First-principles data

1. K4PtNiH4 [P4/mmm]: GGA-PBE bulk modulus B0 18 GPa
2. ordered Ga0.75Al0.25P [P-4m2]: GGA-PBE bulk modulus B0 78 GPa
3. BiAl3O6 [R3]: SevenNet-0 (machine-learned potential) bulk modulus B0 159 GPa
4. ordered Hf0.75Ti0.25Ge [Cmmm]: MACE-MPA-0 (machine-learned potential) bulk modulus B0 100 GPa
5. ordered PdGe0.5Si0.5 [Pmma]: PET-OMat-S (machine-learned potential) bulk modulus B0 135 GPa
6. SnSi2Ge3 [Cm], ordered, space group Cm: PET-OMat-S (machine-learned potential) bulk modulus B0 60 GPa
7. AgZn [Pm-3m], keeping the HfZn lattice: optB88-vdW bulk modulus B0 48 GPa
8. Ga2AlAs3 [Imm2]: GGA-PBE bulk modulus B0 63 GPa
9. ordered Sc0.75In0.25N [P4/mmm]: r²SCAN bulk modulus B0 205 GPa
10. hcp Hf: GGA-PBEsol bulk modulus B0 122 GPa; vs expt.: bulk modulus 112.9 GPa (hcp (alpha), high-pressure XRD)
11. hcp Rh: PET-OMAD-S (machine-learned potential) bulk modulus B0 300 GPa; vs expt.: Rh (Fm-3m): bulk modulus 270.4 GPa (measurement temperature between 1 and 300 K)
12. CoPt3Ge2Si2 [Pm]: MACE-MPA-0 (machine-learned potential) bulk modulus B0 173 GPa
13. rock-salt CrN [Fm-3m]: CHGNet 0.3.0 (machine-learned potential) (remark: not the ground state) bulk modulus B0 163 GPa; vs expt.: bulk modulus 257 GPa (powder, 300 K, synchrotron X-ray diffraction in a large-volume press)
14. ordered Sc0.25In0.75N [Pm-3m]: r²SCAN bulk modulus B0 192 GPa
15. GaAlP2 [Pmn21]: GFN1-xTB (tight binding) bulk modulus B0 69 GPa
16. Y2Ru2GeSi [Pmn2_1]: PET-OMat-S (machine-learned potential) bulk modulus B0 121 GPa